{"formula": "BaRh3B2", "sg": "P6/mmm", "xc": "r²SCAN", "cell length a [angstrom]": 5.743, "unit cell dimension c [angstrom]": 2.958, "theoretical density [g cm⁻³]": 9.192, "mean nearest-neighbour (NN) spacing [angstrom]": 2.344, "minimum first-shell distance around Rh [angstrom]": 2.222, "maximum first-shell Rh–neighbour separation r_max [angstrom]": 2.222}
{"formula": "NO2", "sg": "Im-3", "case": "at 1 GPa", "xc": "HSE06+D3", "cell length a [angstrom]": 7.627, "theoretical density [g cm⁻³]": 2.066, "mean nearest-neighbour (NN) spacing [angstrom]": 1.188, "minimum first-shell distance around O [angstrom]": 1.188, "maximum first-shell O–neighbour separation r_max [angstrom]": 1.188, "relative volume change [%]": -7.713, "measured": "NO2 (solid, Im-3) at ambient pressure: density 1.979 g/cm³ (78 K); NO2 (Im-3) at ambient pressure: a = 7.753 Å (100 K, diffraction)"}
{"formula": "triclinic Ba2Te2SeS", "sg": "P1, No. 1", "case": "+1.2% biaxial strain in the (001) plane", "xc": "HSE06", "cell length a [angstrom]": 5.253, "unit-cell parameter b [angstrom]": 5.730, "unit cell dimension c [angstrom]": 8.713, "theoretical density [g cm⁻³]": 4.749, "mean nearest-neighbour (NN) spacing [angstrom]": 2.795, "minimum first-shell distance around Ba [angstrom]": 3.305}
{"formula": "tetragonal NbRuNiAl", "sg": "I-4m2, No. 119", "case": "at 4 GPa", "xc": "r²SCAN", "cell length a [angstrom]": 3.993, "unit cell dimension c [angstrom]": 6.900, "theoretical density [g cm⁻³]": 8.444, "mean nearest-neighbour (NN) spacing [angstrom]": 2.638, "minimum first-shell distance around Ni [angstrom]": 2.638, "maximum first-shell Ni–neighbour separation r_max [angstrom]": 2.823}
{"formula": "orthorhombic Cu2SiS2Te", "sg": "Imm2, No. 44", "xc": "HSE06", "cell length a [angstrom]": 3.902, "unit-cell parameter b [angstrom]": 11.29, "unit cell dimension c [angstrom]": 5.593, "theoretical density [g cm⁻³]": 4.676, "mean nearest-neighbour (NN) spacing [angstrom]": 2.258, "mean Te–neighbor distance (4 nearest neighbors) [angstrom]": 2.596}
{"formula": "tetragonal KLiSe", "sg": "P4/nmm, No. 129", "xc": "PBEsol", "cell length a [angstrom]": 4.457, "unit cell dimension c [angstrom]": 7.189, "theoretical density [g cm⁻³]": 2.907, "mean nearest-neighbour (NN) spacing [angstrom]": 2.851, "mean Se–neighbor distance (4 nearest neighbors) [angstrom]": 2.625, "measured": "a = 4.517, c = 7.241 Å (diffraction)"}
{"formula": "tetragonal ZnSnSb2 (zinc tin antimonide)", "sg": "I-42d, No. 122", "xc": "r²SCAN", "cell length a [angstrom]": 6.311, "unit cell dimension c [angstrom]": 12.67, "theoretical density [g cm⁻³]": 5.628, "mean nearest-neighbour (NN) spacing [angstrom]": 2.692, "minimum first-shell distance around Sn [angstrom]": 2.834, "maximum first-shell Sn–neighbour separation r_max [angstrom]": 2.834, "measured": "a = 6.273, c = 12.546 Å (chalcopyrite, 298 K), density 5.752 g/cm³ (chalcopyrite, X-ray)"}
{"formula": "orthorhombic Ca3CdO4", "sg": "Pmmm, No. 47", "xc": "r²SCAN", "cell length a [angstrom]": 3.381, "unit-cell parameter b [angstrom]": 4.774, "unit cell dimension c [angstrom]": 6.715, "theoretical density [g cm⁻³]": 4.545, "mean nearest-neighbour (NN) spacing [angstrom]": 2.375, "minimum first-shell distance around O [angstrom]": 2.366}
{"formula": "trigonal MgZn3Se2Te2", "sg": "P3m1, No. 156", "xc": "HSE06", "cell length a [angstrom]": 4.226, "unit cell dimension c [angstrom]": 14.01, "theoretical density [g cm⁻³]": 4.856, "mean nearest-neighbour (NN) spacing [angstrom]": 2.553, "minimum first-shell distance around Mg [angstrom]": 2.704, "maximum first-shell Mg–neighbour separation r_max [angstrom]": 2.793}
{"formula": "orthorhombic SiSn", "sg": "Pmma, No. 51", "case": "at 2 GPa", "xc": "r²SCAN", "cell length a [angstrom]": 4.139, "unit-cell parameter b [angstrom]": 4.216, "unit cell dimension c [angstrom]": 5.998, "theoretical density [g cm⁻³]": 4.658, "mean nearest-neighbour (NN) spacing [angstrom]": 2.495, "minimum first-shell distance around Si [angstrom]": 2.415}
{"formula": "hexagonal PtNi5", "sg": "P-6m2, No. 187", "case": "+0.75% biaxial strain in the (0001) plane", "xc": "PBEsol", "cell length a [angstrom]": 2.584, "unit cell dimension c [angstrom]": 12.02, "theoretical density [g cm⁻³]": 11.67, "mean nearest-neighbour (NN) spacing [angstrom]": 2.456, "minimum first-shell distance around Pt [angstrom]": 2.584, "maximum first-shell Pt–neighbour separation r_max [angstrom]": 2.636}
{"formula": "trigonal MgScZr", "sg": "P3m1, No. 156", "xc": "r²SCAN", "cell length a [angstrom]": 3.214, "unit cell dimension c [angstrom]": 7.965, "theoretical density [g cm⁻³]": 3.740, "mean nearest-neighbour (NN) spacing [angstrom]": 3.159}